In the lab, unstrained AlP (zincblende, F-43m) shows a density of 2.424 g/cm³ (calculated from crystal structure). When zinc-blende AlP (F$\bar{4}$3m, #216) (+2% biaxial strain in the (001) plane) is calculated with DFT (PBEsol), the density is 2.311 g/cm³, the mean distance to the nearest neighbour is 2.383 Å, the shortest distance from P to its first shell of neighbours is 2.383 Å, the longest distance from P to its first shell of neighbours is 2.383 Å and the strain normal to the (001) plane is -2.123 %.
When PtHfSe$_{3}$Te (P3m1, #156) is calculated with PBE+D3(BJ), the volume is 24 Å³/atom.
We ran r2SCAN meta-GGA on V$_{2}$HfCaO$_{8}$ (I$\bar{4}$m2, #119) and found that its net magnetic moment is 0.0 μB/atom.
In the lab, Sb (P63/mmc) shows a volume of 25.11 Å³/atom (diffraction). We ran PBE+D3(BJ) on Sb (P63/mmc) and found that its volume is 29 Å³/atom.